DFT results

r2SCAN meta-GGA predicts that WBO₄ [I4₁/amd, no. 141] has a largest local moment of 0.43 μ_B, a μ_0M_s of 0.00 T and an energy change from FM to the most stable non-FM ordering of -82 meV per magnetic atom.

r2SCAN meta-GGA gives EuZr(PO₄)₂ [C2/m, no. 12] (remark: the magnetic order is undecided) a largest local moment of 6.78 μ_B, a μ_0M_s of 0.49 T and an energy change from FM to the most stable non-FM ordering of 0.0 meV per magnetic atom.

When MnO (rock-salt, Fm-3m) is measured, the ordered moment is 4.7 μB (for Mn). r2SCAN+U gives manganese(II) oxide [Cmc2₁, no. 36] a largest local moment of 4.00 μ_B, a μ_0M_s of 0.00 T and an energy change from FM to the most stable non-FM ordering of -172 meV per magnetic atom.

r2SCAN meta-GGA gives NaRuO3 [Fd-3m] a largest local moment of 1.41 μ_B, a μ_0M_s of 0.00 T and an energy change from FM to the most stable non-FM ordering of -115 meV per magnetic atom.

r2SCAN+rVV10 predicts that Sr₂GaOsO₆ [C2, no. 5] has a largest local moment of 1.15 μ_B, a μ_0M_s of 0.00 T and an energy change from FM to the most stable non-FM ordering of -233 meV per magnetic atom.

r2SCAN meta-GGA predicts that MgNi₁₁ [Immm, no. 71] has a largest local moment of 0.89 μ_B, a μ_0M_s of 0.65 T, a magnitude of the spin polarization at the Fermi level of 69 % and an energy change from FM to the most stable non-FM ordering of 47 meV per magnetic atom.

r2SCAN meta-GGA predicts that Li₂CuMn₃O₈ [Cm, no. 8] (remark: the magnetic order is undecided) has a largest local moment of 2.49 μ_B, a μ_0M_s of 0.69 T, a magnitude of the spin polarization at the Fermi level of 100 % and an energy change from FM to the most stable non-FM ordering of 1 meV per magnetic atom.

As measured, CrReO4 (C2/m) has an ordered moment of 1.91 μB (for Cr, 2 K, neutron powder diffraction). r2SCAN+U gives CrReO₄ [C2/m, no. 12] a largest local moment of 2.33 μ_B, a μ_0M_s of 0.00 T and an energy change from FM to the most stable non-FM ordering of -43 meV per magnetic atom.